Simulation summary

alpha-K3NiO2 was studied in r2SCAN, where its lattice constant a equals 6.023 Å and its lattice constant c equals 13.75 Å. Measurements on K3NiO2 (P41212) find a = 6.034, c = 14.062 Å (303 K, powder X-ray diffraction). Within MACE-MPA-0 (machine-learned potential), a Ge_Ni⁰ center (site 2 of 3) in tetragonal ordered YNi2Sn0.5Ge1.5 in P-4m2, no. 115 (30-atom simulation cell, with respect to the elemental phases) is found to have a formation energy of 1.0 eV. monoclinic RaS2 (010) in C2/c, no. 15 (9.6 Å slab) was studied in r2SCAN, where its electron affinity equals 2.3 eV. Within HSE06, rhombohedral ordered Hf0.25Zr0.25Ti0.5N in R-3m, no. 166 is found to have a density of states within about 0.4 eV of the Fermi level of 0.318 states/eV per atom. Within PBEsol, Sn substituting for Ge (next to 2 Co and 4 Fe) in Fe5CoGe6 in P2/m (1 in 12) is found to have a substitution energy of 0.6 eV. A thin (10-10)-oriented layer of Ti2Ge (approximately 12 Å thick, with W on the outermost Ti sites) was studied in PBEsol, where its work function equals 4.6 eV. Mg substituting for Al (next to 8 Al and 4 Rh) in Rh2Al5 in P63/mmc (1 in 20) was studied in PBEsol, where its density of states within about 0.4 eV of the Fermi level equals 0.250 states/eV per atom. The (11-20) surface of CsSrBr3 in R3c (8.4 Å film) was studied in SCAN+rVV10, where its electron affinity equals 2.0 eV.